We ran HSE03 on a sheet of WHfSe4 and found that its calculated E_gap is 0.00 eV.

When tetragonal BaHf2O6Pb (P4/mmm) (+0.8% (001) biaxial strain) is calculated with DFT-PBEsol, the CBM effective mass is 0.43 m0.

We ran DFT (LDA) on Pb3TiZr2O9 (Cmmm) (at 6 GPa) (remark: doubtful) and found that its hole effective mass m_h* harmonically averaged over directions is 0.416 m0.

When wurtzite carborundum (-1.5% [11-20] uniaxial strain) is calculated with GFN1-xTB (tight binding) (remark: without LO-TO splitting), the highest-frequency Γ mode without LO–TO splitting is 716 cm-1. In the lab, unstrained SiC (3C (zinc blende), F-43m) shows a highest zone-centre phonon of 797.5 cm⁻¹ (292 K, FTIR reflectance).

When Ba2YCu3O8 (P4/mmm) (-0.75% biaxial strain in the (100) plane) is calculated with DFT-r2SCAN, the c is 11.34 Å, the ρ is 6.615 g/cm³, the average nearest-neighbour interatomic distance is 2.098 Å, the smallest first-neighbour distance of copper is 1.929 Å, the first-shell Cu bond distance (max.) is 1.986 Å and the perpendicular strain ε_⊥ along the (100) normal is 0.717 %.

We ran vdW-DF-cx on orthorhombic As2B3GaN2 (Pmm2) and found that its calculated E_gap is 0.18 eV.

When trigonal GaIn3SSe3 (P3m1) is calculated with PBEsol+D3, the CBM effective mass is 0.08 m0.

When SiGe (P-6m2) is calculated with DFT (LDA), the average volume per atom is 21.1 Å³ per atom.

We ran DFT-PBEsol on infinite-layer CaFeO2 (P4/mmm) and found that its a is 3.782 Å, its c is 3.167 Å, its ρ is 4.690 g/cm³ and its average nearest-neighbour interatomic distance is 2.035 Å. Experimentally, it has a = 3.891, c = 3.354 Å (diffraction).

We ran DFT-PBE on spinel copper(II) gallate and found that its formation energy per atom is -1.39 eV atom⁻¹. Experiment gives it a formation enthalpy of -1.8182 eV/atom (298 K).

We ran DFT-r2SCAN on α-AuTi3 (Pm-3m) and found that its average volume per atom is 16.7 Å³ per atom. Experimentally, it has a volume of 17.83 Å³/atom (diffraction).

When orthorhombic IrRu3 (Imm2) (+1.6% (100) biaxial strain) is calculated with DFT-PBEsol, the average volume per atom is 13.8 Å³ per atom.

We ran PET-OMAD-S (machine-learned potential) on orthorhombic LaN4Y3 (Cmmm) (+2% (001) biaxial strain) and found that its strain energy per atom is 12.27 meV/atom and its half-trace of the in-plane stress tensor (compression negative) is 6.074 GPa.

We ran SevenNet-l3i5 (machine-learned potential) on trigonal titania (P3121) and found that its average volume per atom is 20.2 Å³ per atom. In experiments on TiO2 (P42/mnm), the volume is 10.38 Å³/atom (diffraction).

When trigonal Mg3SSe5Zn3 (P3m1) (in the Cd3Zn3SSe5 lattice) is calculated with DFT-PBEsol, the CBM effective mass is 0.15 m0.

When orthorhombic MoO6W (Amm2) (+1% (001) biaxial strain) is calculated with DFT-r2SCAN, the average volume per atom is 14.2 Å³ per atom.

We ran DFT-r2SCAN on KI (Pm-3m) and found that its CBM effective mass is 0.31 m0. As measured, KI (rock salt, Fm-3m) has an electron mass of 0.54 m_e (polaron mass).

When epsilon-Ag3Sn (-0.8% (001) biaxial strain) is calculated with DFT-PBEsol, the a is 4.749 Å, the b lattice parameter is 5.883 Å, the c is 5.164 Å, the ρ is 10.18 g/cm³, the average nearest-neighbour interatomic distance is 2.915 Å and the smallest first-neighbour distance of silver is 2.908 Å. In experiments on Ag3Sn (Pmmn), a = 2.99, c = 4.81 Å (on the paper's own axes). In experiments on unstrained Ag3Sn (Cu3Ti type (oP8), Pmmn), the density is 9.93 g/cm³.

When trigonal sulphur (P3121) is calculated with DFT-PBE, the ρ is 1.565 g/cm³, the average nearest-neighbour interatomic distance is 2.071 Å, the c is 4.407 Å and the average S-site bond length (2 nearest neighbors) is 2.071 Å. Experiment gives S (octahedral (orthorhombic), Fddd) a density of 2.07 g/cm³ (273 K).

We ran SCAN on tetragonal Hf2N5Zr3 (I4/mmm) (remark: doubtful: it includes the strain energy of another functional's geometry) and found that its formation energy per atom is -1.98 eV atom⁻¹.

When orthorhombic CuNiZn2 (Pmmm) (+2.4% (010) biaxial strain) is calculated with DFT-r2SCAN (remark: without LO-TO splitting), the highest-frequency Γ mode without LO–TO splitting is 244 cm-1.

We ran DFT-PBE on rhombohedral Ba2LaO6Sb (R-3) (-2% (0001) biaxial strain) (remark: doubtful) and found that its hole effective mass m_h* harmonically averaged over directions is 7.040 m0.

We ran PET-MAD-S 1.6 (machine-learned potential) on HfZrTiN3 (P3m1) (-2% uniaxial strain along [0001]) and found that its average volume per atom is 11.1 Å³ per atom.

When rhombohedral AlS3Y (R-3c) (pressurized to 2.5 GPa) is calculated with DFT (LDA), the calculated E_g^dir is 1.258 eV.

We ran DFT-PBE on tetragonal zirconium silicon sulfide (P4/nmm) (+1.6% strain along the [100] axis, no transverse cell relaxation) and found that its lowest optical-branch frequency at the BZ center (negative for an imaginary mode) is 121.4 cm-1.

We ran GFN1-xTB (tight binding) on monoclinic GeN4Si2 (Pm) (+1% (001) biaxial strain) and found that its hole effective mass m_h* harmonically averaged over directions is 1.994 m0, its strain energy per atom is 2.179 meV/atom and its half-trace of the in-plane stress tensor (compression negative) is 2.994 GPa.

We ran DFT-PBE on tetragonal MgO2Zn (P4/mmm) and found that its average volume per atom is 9.9 Å³ per atom.

When rhombohedral MoS8Sn3 (R-3m) is calculated with PW91, the average volume per atom is 24.4 Å³ per atom.

We ran r2SCAN+D3(BJ) on monoclinic As5Ga6P (Cm) (-2.25% (001) biaxial strain, out-of-plane dimension fixed) and found that its CBM effective mass is 0.07 m0.

We ran DFT (LDA) on trigonal Ga4S2SeTe (P3m1) and found that its lowest optical-branch frequency at the BZ center (negative for an imaginary mode) is 16.28 cm-1.

We ran HSE06@PBE on trigonal MoTe4W (P-3m1) and found that its calculated E_g^dir is 1.360 eV.

We ran MACE-MPA-0 (machine-learned potential) on cubic Laves phase yttrium dialuminide (pressurized to 1 GPa) and found that its lowest optical-branch frequency at the BZ center (negative for an imaginary mode) is 117.9 cm-1.